First-principles data

compound  space group  case  lab value  method  calculated band-gap energy [eV]
lanthanum nickel antimonide LaNiSb  P63/mmc  +3.6% (10-10) biaxial strain, out-of-plane dimension fixed  -  DFT-r2SCAN  0.00
zinc aluminum sulfide (ZnAl2S4)  P-3m1  -  ZnAl2S4 (Fd-3m): band gap 3.5 eV (single crystal, 300 K, optical absorption edge)  B1WC  1.73
antifluorite Rb2O  Fm-3m  at 0.5 GPa  -  DFT-r2SCAN  1.88
nickel cobalt hafnium oxide NiCo2HfO6  R3  (0001) plane strained biaxially by +2.4%  -  DFT-HSE06  2.83
intermetallic Sc4CdCu2Zn  R-3m  (0001) plane strained biaxially by -0.75%  -  BEEF-vdW  0.00
phenanthrene (C14H10)  -  2 GPa  -  HSE06+D3(BJ)  3.43
TiNiGeSi  Pmn21  -  -  MS2  0.00
zinc molybdenum oxide (ZnMoO4)  I41/a  -  ZnMoO4 (wolframite, P2/c): band gap 3.22 eV  PBE0  3.79
K4LiCuAsP  Cm  -  -  DFT-HSE06  1.68
intermetallic Sr2LiAuIn4  Amm2  -  -  HSEsol+SOC  0.00
strontium barium oxide Sr4BaO5  I4/m  -  -  DFT-HSE06  3.99
Al5Ga3P4As4  Cm  -  -  CAM-B3LYP  3.60
ZrMnPd6  P4/mmm  on the lattice of TaMnPd6  -  DFT-r2SCAN  0.00
platinum ruthenium nickel germanide PtRu2NiGe4  Pm  -  -  HSE03  0.00
intermetallic HfZrV4  Cm  -  -  DFT-HSE06  0.00
yttrium palladium selenide YPd5Se  P4/mmm  -  -  DFT (LDA)  0.00
intermetallic Sc5RhPt4  P4/mmm  -  -  DFT-HSE06  0.00
intermetallic Ir3Ag4Cu  P2/m  keeping the Co3Ag4Cu lattice  -  DFT-PBEsol  0.00
Ba2MnZn2As2O2  I4/mmm  no spin  -  DFT (LDA)  0.00
BeMg3S4  I-42m  on the lattice of BeCd3S4  -  DFT-HSE06  4.28
gallium(II) bromide (GaBr2)  C2/m  6 GPa  -  GW (G₀W₀@r²SCAN)  4.35
beryllium copper lead selenide BeCu2PbSe4  Ama2  +4.5% shear, axes [010] and [001]  -  DFT-HSE06  0.00
strontium metaniobate (SrNb2O6)  P-31m  -  SrNb2O6 (P21/c): band gap 4.18 eV (powder, UV-vis diffuse reflectance absorption edge)  vdW-DF-cx  3.66
AgPS  Pnma  +3% shear, axes [010] and [100]  -  DFT-HSE06  0.92